DFT results

revPBE run on ZnTe, +0.8% biaxial strain in the (001) plane finished: volume = 30.7 Å³/atom; vs lab value: unstrained ZnTe (F-43m): volume 28.22 Å³/atom (diffraction)
PBEsol run on rutile SnO2 (P4_2/mnm, No. 136), at 1.5 GPa finished: volume = 12.1 Å³/atom; vs lab value: SnO2 (P42/mnm) at ambient pressure: volume 11.92 Å³/atom (diffraction)
LDA run on Zn2STe (R3m, No. 160), -0.5% uniaxial strain along [0001] finished: volume = 23.2 Å³/atom
PBE run on ZnO finished: volume = 12.2 Å³/atom; vs lab value: volume 11.80 Å³/atom (diffraction)
PBEsol run on CsLiF2 (P4/mmm) finished: volume = 20.9 Å³/atom; vs lab value: CsLiF2 (C2/c): volume 17.88 Å³/atom (diffraction)
PBEsol run on α-Zr, +1% biaxial strain in the (0001) plane finished: volume = 22.7 Å³/atom; vs lab value: unstrained Zr (P63/mmc): volume 23.28 Å³/atom (diffraction)
PBEsol run on rock-salt CaTe, -3% biaxial strain in the (111) plane finished: volume = 30.0 Å³/atom; vs lab value: unstrained CaTe (Fm-3m): volume 31.93 Å³/atom (diffraction)
LDA run on K4HI3 (Pm-3m, No. 221) finished: volume = 37.3 Å³/atom
PBE+D3 run on β-brass (CuZn) (Pm-3m, No. 221), at 12 GPa finished: volume = 11.5 Å³/atom; vs lab value: CuZn (Pm-3m) at ambient pressure: volume 12.77 Å³/atom (diffraction)
LAK run on A15 V3Sn (Pm-3n, No. 223) finished: volume = 15.7 Å³/atom; vs lab value: volume 14.99 Å³/atom (diffraction)
PBE+D3(BJ) run on 2H-SnS2, -0.5% biaxial strain in the (0001) plane finished: volume = 22.4 Å³/atom
PBEsol run on MgZnO2 (R3m, No. 160) finished: volume = 11.9 Å³/atom